Simulation summary

compound; space group; system; functional; remark; computed band gap [eV]; measured
zinc-blende InP; F-43m; -1.5% uniaxial strain along [110]; DFT-PBEsol; -; 0.52; unstrained InP (zinc blende, F-43m): band gap 1.34 eV (300 K)
monoclinic Ge₂BiSb₃Te₈; Pm, no. 6; -; DFT (LDA); -; 0.00; -
cubic ordered W₀.₅Mo₀.₅O₃; Fm3̄m, no. 225; -2.4% biaxial strain in the (001) plane; DFT-r2SCAN; -; 0.60; -
rhombohedral Au₂PdSn₃; R3̄c, no. 167; -; DFT-PBEsol; -; 0.00; -
orthorhombic WMo₂Si₆; C222, no. 21; -; DFT-HSE06; doubtful: the step to a band edge, which was taken from another method's bands, may not hold here; 0.42; -
γ-copper(I) bromide; -; -; optB86b-vdW; -; 0.46; band gap 3.0 eV (zincblende, direct, approximate)
monoclinic ordered Ge₀.₂₅Si₀.₇₅O₂; C2/m, no. 12; -1% uniaxial strain along [001]; PBE+D3(BJ); -; 4.05; -
rhombohedral ordered Na₀.₅Li₀.₅Ta₀.₅Nb₀.₅O₃; R3, no. 146; +1% uniaxial strain along [1-100]; PBE0@PBE; -; 5.73; -
orthorhombic ZrTi₂Zn₂Sn₂; Fmmm, no. 69; -2% biaxial strain in the (010) plane; DFT-PBE; -; 0.00; -
rhombohedral In₃ScO₆; R3, no. 146; -; DFT-HSE06; -; 3.71; -
B2 potassium bromide; -; -; DFT-PBEsol; -; 3.96; KBr (Fm-3m): band gap 7.4 eV
Mg2SnSiO6; R3; -; DFT-PBE; -; 3.42; -
tetragonal KLaNb₂O₆; P4/mmm, no. 123; +5.4% shear strain between [001] and [100]; DFT-r2SCAN; -; 0.00; -
hexagonal ZnSnS₂; P6̄m2, no. 187; -; HSE06@PBE; -; 1.34; -
Li5F3Cl2; R-3m; at 3 GPa; LAK; -; 5.60; -
rhombohedral Ge₇S₃Se₄; R3m, no. 160; R3m order with 29% unlike pairs; DFT-PBEsol; -; 0.28; -
Bi2Sb2STe5; -; sheet; PBEsol+D3(BJ); -; 0.81; -
Sr2AlTaO6; P4/mmm; -; HSE06@PBE; -; 2.96; -
tetragonal WCu; P4/nmm, no. 129; on the lattice of TiCu; WC; -; 0.00; -
monoclinic GeSi₂N₄; Pm, no. 6; +1% uniaxial strain along [010]; HSE06+D3(BJ); -; 5.28; -
CuZnGaSb2; Pmmm; -; DFT-PBEsol; -; 0.00; -
monoclinic InZnSiN₃; Cc, no. 9; +2.4% biaxial strain in the (001) plane, other dimensions held; DFT-r2SCAN; -; 1.77; -
stishovite (silica); -; -; GW (G0W0 from PBE); -; 8.53; optical gap 8.75 eV (single crystal, 290 K, optical absorption threshold)
InAlO3; R3c; -; HSE06@PBE; -; 4.04; -
monoclinic ordered CdS₀.₅Se₀.₅; Cm, no. 8; -; BLYP; -; 0.58; -
tetragonal CeLaCo₂Si₂; P4mm, no. 99; +1% biaxial strain in the (001) plane; DFT (LDA); -; 0.00; -
hexagonal tungsten disulfide (WS₂); P6₃/mmc, no. 194; -; DFT-HSE06; -; 1.37; band gap 1.32 eV (indirect, bulk)
Zr2S3Se; -; sheet; DFT-HSE06; -; 1.58; -
rhombohedral PbSc₂B₂O₇; R32, no. 155; +2% uniaxial strain along [0001]; DFT-HSE06; -; 5.50; -
hexagonal tin dioxide (SnO₂); P6₃/mmc, no. 194; -; HSE06@PBE; -; 3.52; SnO2 (P42/mnm): band gap 3.47 eV (298 K)
rhombohedral ordered In₀.₅Ga₀.₅P₀.₅As₀.₅; R3m, no. 160; +1% biaxial strain in the (0001) plane; DFT-HSE06; -; 0.68; -
WSeTe; P-6m2; -; HSE06@PBE; -; 1.14; -